First-principles data

Formula	Space group	Method	Magnetic moment [μB/atom]	experiment
C15 ZrMo2	#227	PBEsol	0.00	-
CeSi	#62	rVV10	0.47	saturation moment per atom = 0.875 μB (orthorhombic FeB-type, single crystal)